formula	symmetry	system	method	result	measured
Al7As2P5	R3m	-	r2SCAN meta-GGA	lattice constant a 3.915 Å; lattice constant c 67.09 Å	-
BiNaO6Sc2	R3	-	r2SCAN meta-GGA	lattice constant a 5.481 Å; lattice constant c 14.69 Å	-
FeMnNi3Pt3	P-4m2	lithium incorporated on the manganese sublattice, on 1 of 4 sublattice sites	GGA-PBEsol	lattice constant a 3.682 Å; lattice constant c 7.441 Å; mean distance from the doped site to its 12 nearest neighbours 2.660 Å; change in volume per atom -0.659 %	-
F2NaO2V	P21	-	HSE06 hybrid DFT	lattice constant a 6.466 Å; lattice constant b 3.510 Å; lattice constant c 7.251 Å	-
BaScSn	P4/nmm	-	r2SCAN meta-GGA	lattice constant a 5.051 Å; lattice constant c 8.052 Å; density 4.867 g/cm³; mean distance to the nearest neighbour 3.222 Å; shortest distance between two atoms 2.980 Å	-
Pt2Se3TaTe3	Cm	-	r2SCAN meta-GGA	lattice constant a 19.16 Å; lattice constant b 3.781 Å; lattice constant c 6.600 Å; density 8.274 g/cm³; mean distance to the nearest neighbour 2.577 Å; β of the conventional cell 90.37 °	-
BaNiO3	P63mc	platinum incorporated on the nickel sublattice, on 1 of 6 sublattice sites	GGA-PBEsol	lattice constant a 5.594 Å; lattice constant c 4.918 Å; mean distance from the doped site to its 6 nearest neighbours 2.011 Å; change in volume per atom 2.900 %	-
CoNi2Ru	P-6m2	copper incorporated on the ruthenium sublattice, Cu doping level: 25%	GGA-PBEsol	lattice constant a 2.520 Å; lattice constant c 8.115 Å; mean distance from the doped site to its 12 nearest neighbours 2.538 Å; change in volume per atom -1.583 %	-
CrTa3	P4/mmm	-	r2SCAN meta-GGA	lattice constant a 3.157 Å; lattice constant c 6.588 Å; density 15.04 g/cm³; mean distance to the nearest neighbour 2.733 Å; shortest distance between two atoms 2.689 Å	-
Ag3NaS2	Fd-3m	-	r2SCAN meta-GGA	lattice constant a 12.41 Å	a = 12.36 Å (polycrystal, 300 K, powder X-ray diffraction)
HfO5Y2	C2/c	tantalum incorporated on the hafnium sublattice, on 1 of 4 sublattice sites	r2SCAN meta-GGA	lattice constant a 11.80 Å; lattice constant b 5.454 Å; lattice constant c 7.631 Å; mean distance from the doped site to its 6 nearest neighbours 2.065 Å; change in volume per atom -0.682 %	-
Ru3Ta4W	I4/mmm	-	r2SCAN meta-GGA	lattice constant a 4.495 Å; lattice constant c 12.64 Å	-
Al2OZr3	P4132	nitrogen incorporated on the oxygen sublattice, on 1 of 4 sublattice sites	r2SCAN meta-GGA	lattice constant a 7.372 Å; mean distance from the doped site to its 6 nearest neighbours 2.284 Å; change in volume per atom 0.175 %	-
4Hb-Se2Ta	-	gold incorporated on the tantalum sublattice (site 1 of 2), Au doping level: 6.25%	r²SCAN+D3(BJ)	lattice constant a 3.483 Å; lattice constant c 25.23 Å; mean distance from the doped site to its 6 nearest neighbours 2.679 Å; change in volume per atom 0.863 %	-
C40 CrSi2	P6222	W substituting for Cr, 1 in 9	r2SCAN meta-GGA	lattice constant a 4.398 Å; lattice constant c 6.348 Å; mean distance from the doped site to its 10 nearest neighbours 2.552 Å; change in volume per atom 1.998 %	-
NbWIr3Co3	Amm2	-	r2SCAN meta-GGA	lattice constant a 4.314 Å; lattice constant b 5.408 Å; lattice constant c 9.216 Å	-
AuHgKS2	P-1	-	GGA-PBEsol	lattice constant a 5.468 Å; lattice constant b 6.706 Å; lattice constant c 7.312 Å	-
Ir2Ni4GaSi	P-4m2	In substituting for Si, 1 in 4	r2SCAN meta-GGA	lattice constant a 3.808 Å; lattice constant c 6.788 Å; mean distance from the doped site to its 12 nearest neighbours 2.642 Å; change in volume per atom 2.231 %	-
KRhTe2	R3m	-	r2SCAN meta-GGA	lattice constant a 4.098 Å; lattice constant c 23.33 Å	-
AsGa6In2Sb7	Cm	-	r2SCAN meta-GGA	lattice constant a 7.573 Å; lattice constant b 4.372 Å; lattice constant c 28.76 Å	-
AgF6Hg	P-1	-	GGA-PBEsol	lattice constant a 5.755 Å; lattice constant b 5.760 Å; lattice constant c 5.791 Å	-
Al3BaPd2	P6/mmm	copper incorporated on the palladium sublattice, on 1 of 12 sublattice sites	r2SCAN meta-GGA	lattice constant a 5.776 Å; lattice constant c 4.153 Å; mean distance from the doped site to its 6 nearest neighbours 2.650 Å; change in volume per atom -0.322 %	-
Na3VO3S	R3c	-	r2SCAN meta-GGA	lattice constant a 8.504 Å; lattice constant c 12.12 Å	-
AlAs2In5Sb4	P1	tellurium incorporated on the antimony sublattice (site 2 of 4), on 1 of 12 sublattice sites	r2SCAN meta-GGA	lattice constant a 4.493 Å; lattice constant b 9.004 Å; lattice constant c 10.08 Å; mean distance from the doped site to its 4 nearest neighbours 2.904 Å; change in volume per atom 0.845 %	-